[AM05] SiGe [P3m1]: volume per atom = 21.3 A^3/atom
[LDA] Sn2GeC7 [Imm2]: mean density of states in a window of roughly ±0.2 eV centred on E_F = 0.132 states/eV per atom
[PET-MAD-S 1.6 (machine-learned potential)] Y2ScIn3N6 [C2], +2.4% uniaxial strain along [001]: volume per atom = 13.2 A^3/atom
[PBEsol] Na2CuCl3 [P-3m1], P = 6 GPa: volume per atom = 17.3 A^3/atom
[PBE+D3(BJ)] Cu2GaAlO4 [P-3m1]: volume per atom = 10.6 A^3/atom
[r²SCAN] Pb2NbSnO6 [I4/m]: density ρ = 8.793 g cm⁻³, mean nearest-neighbour (NN) spacing = 2.157 Å, lattice parameter a = 5.729 Å, unit cell dimension c = 8.308 Å, mean distance between the lead site and the 8 closest atoms = 2.758 Å
[MACE-MPA-0 (machine-learned potential)] NaCuGa2O4 [P-6m2] (remark: without LO-TO splitting): top zone-centre optical mode = 671 cm-1
[r²SCAN] Sc4InBN6 [P3m1]: orientationally averaged effective hole mass (harmonic average) = 0.642 m0
[PBE] SnCdSSe, atomically thin sheet: conduction band minimum below the vacuum level = 3.69 eV
[PBEsol] Ba2CaNb3O9 [Cmmm]: theoretical E_gap = 0.00 eV
[PBE] Nb3Al3C5 [P63/mmc], on the lattice of Hf3Al3C5: mean density of states in a window of roughly ±0.4 eV centred on E_F = 0.328 states/eV per atom
[HSE06] AlTaO4 [I-4m2]: theoretical E_gap = 3.71 eV
[MACE-MPA-0 (machine-learned potential)] Ti3NO3 [R-3m]: volume per atom = 11.0 A^3/atom
[HSE03] BAl3N4 [Cm]: theoretical E_gap = 5.08 eV
[r²SCAN] Cd2HgZnSe4 [P3m1]: volume per atom = 27.5 A^3/atom
[optB88-vdW] TiSnTaS6, sheet: mean density of states in a window of roughly ±0.2 eV centred on E_F = 0.200 states/eV per atom
[PBE+D3(BJ)] InGa2As3 [I-4m2], (001)-plane biaxial strain: +2.4%, cell clamped out of plane: lowest zone-center optical phonon frequency (negative if imaginary) = 56.01 cm-1
[LDA] rutile (titanium dioxide), under biaxial strain of +1.5% in the (110) plane: theoretical lowest direct bandgap = 1.773 eV; vs observed: unstrained TiO2 (rutile, P42/mnm): smallest direct gap = 3.2 eV
[optB88-vdW] WTiO4 [Cmmm], P = 8 GPa: mean density of states in a window of roughly ±0.2 eV centred on E_F = 0.612 states/eV per atom
[PET-OMat-S (machine-learned potential)] In2GaN3 [P3m1], -4.5% biaxial strain in the (0001) plane, other dimensions held: E_strain = 62.31 meV per atom, mean in-plane stress σ_∥ (positive = tensile) = -16.71 GPa
[r²SCAN] AgPt3Au2 [C2], +1.6% biaxial strain in the (001) plane: lattice parameter a = 5.001 Å, b-axis lattice constant = 8.702 Å, unit cell dimension c = 4.813 Å, density ρ = 18.23 g cm⁻³, mean nearest-neighbour (NN) spacing = 2.792 Å, shortest bond length from Ag to its first coordination sphere = 2.817 Å
[r²SCAN] Pd4Ni4Ge3Si5 [Pm]: enthalpy of formation = -0.41 eV/atom
[PBE] W2MoO9 [Cmmm], ε_[100] = -2%, uniaxial: axial stress under uniaxial loading (tensile positive) = -7.181 GPa
[PBEsol] Mn3Sn [I4/mmm]: lattice parameter a = 3.863 Å, unit cell dimension c = 7.308 Å, density ρ = 8.635 g cm⁻³, mean nearest-neighbour (NN) spacing = 2.659 Å, shortest bond length from Sn to its first coordination sphere = 2.659 Å, longest Sn bond length in the first coordination shell = 2.731 Å
[PBEsol] Fe6SnGe2Si3 [P3m1], ε_[0001] = +1.2%, uniaxial: ⟨ε_⊥⟩ = -0.282 %
[PET-OMat-S (machine-learned potential)] In2Al3As5 [R3m]: lowest zone-center optical phonon frequency (negative if imaginary) = 34.91 cm-1
[PBE] Be12V [I4/mmm]: enthalpy of formation = -0.10 eV/atom
[PBE] Sb2SeTe2, atomically thin sheet, +3% uniaxial strain along the shortest lattice vector, other dimensions fixed: electron band mass = 0.10 m0
[r²SCAN] GaSc2AlN4 [P2/m]: elastic-constant Debye temperature T_D = 808.6 K
[GW (G0W0@PBE)] TiGeO4 [Cmmm], under biaxial strain of -0.8% in the (001) plane: theoretical E_gap = 2.73 eV
[r²SCAN+D3(BJ)] paraelectric antimony sulfoiodide [Pnma], ε_[010] = +1.2%, uniaxial: lattice parameter a = 8.626 Å, b-axis lattice constant = 4.130 Å, unit cell dimension c = 10.19 Å, density ρ = 5.137 g cm⁻³, mean nearest-neighbour (NN) spacing = 2.686 Å, shortest bond length from S to its first coordination sphere = 2.474 Å; vs observed: SbSI (Pnma): a = 8.52, b = 4.1, c = 10.13 Å (diffraction, on the paper's own axes); unstrained SbSI (Pnma): density = 5.33 g/cm³ (308 K, X-ray)
[PET-MAD-S 1.6 (machine-learned potential)] AlN (aluminum nitride) [P-6m2], WC-type starting geometry (remark: doubtful: it includes the strain energy of another functional's geometry): energy difference ΔE with respect to the P-6m2 phase = 271.6 meV per atom